Computed values

Sn2Zr3Se8 (C2/m), (110) surface, 20.0 Å film / HISS / calculated E_gap: 1.55 eV
Co2Ga2Ge (P-3m1) / HISS+SOC / calculated E_gap: 0.00 eV
N4Sc3Zr2(10-11) (R-3m), film thickness 8.3 Å / DFT-r2SCAN / calculated E_gap: 0.00 eV
HfPt2 (I4/mmm), (101) surface, 12.7 Å film / DFT-r2SCAN / calculated E_gap: 0.00 eV
SnGe7C2 (I-4m2) / DFT-HSE06 / calculated E_gap: 0.00 eV
Au2Ga4Sc3 (C2/m) / DFT-HSE06 / calculated E_gap: 0.00 eV
Mg2Zr2Zn (I4/mmm) / DFT-HSE06 / calculated E_gap: 0.00 eV
AgIn2NaTe4 (I-42m) / BLYP / calculated E_gap: 0.28 eV
AlNOZn(100) (Pca21), film thickness 8.2 Å / DFT (LDA) / calculated E_gap: 1.82 eV
ScNiAl2, (001) film, about 13 Å thick, with Zn for the outermost Al / DFT-r2SCAN / calculated E_gap: 0.00 eV
Cl6GeScTl(11-20) (P312), film thickness 10.0 Å / DFT-HSE06 / calculated E_gap: 4.33 eV
Cu3Ge2La(10-10) (P63/mmc), film thickness 10.6 Å / DFT-HSE06 / calculated E_gap: 0.00 eV
KLaS2 (R-3m) / HSE12s / calculated E_gap: 3.49 eV [lab value: KLaS2 (R-3m): band gap 3.82 eV (doped, band edge in photoluminescence excitation)]
Bi2O4Zn (C2/m) / HSE12s+SOC / calculated E_gap: 3.18 eV
CaRhSb2(100) (P4/nmm), film thickness 10.8 Å / DFT (LDA) / calculated E_gap: 0.00 eV
GaIn2Mg3(010) (Cmmm), film thickness 6.8 Å / DFT-HSE06 / calculated E_gap: 0.00 eV
GeLa3Pt3 (P-1) / HISS / calculated E_gap: 0.00 eV
Al3Rh(11-20) (P63/mmc), film thickness 6.4 Å / MS0 / calculated E_gap: 0.00 eV
B8Co3Fe5 (Cm) / OFR2 / calculated E_gap: 0.00 eV
GaTi3Zn2(101) (P4/mmm), film thickness 8.1 Å / DFT-HSE06 / calculated E_gap: 0.00 eV
HfZrAg (P4/nmm), (100) surface, 4.6 Å film / DFT-HSE06 / calculated E_gap: 0.00 eV
Co2Ga2Sr (I4/mmm) / DFT-HSE06 / calculated E_gap: 0.00 eV
ZrTa2Si2 (P4/mbm), (101) surface, 9.3 Å film / r²SCAN+D3(BJ)-ATM+SOC / calculated E_gap: 0.00 eV
Cd4RhY (F-43m) / DFT-HSE06 (remark: doubtful: the gap is so narrow that the bands may be crossed or inverted) / calculated E_gap: 0.07 eV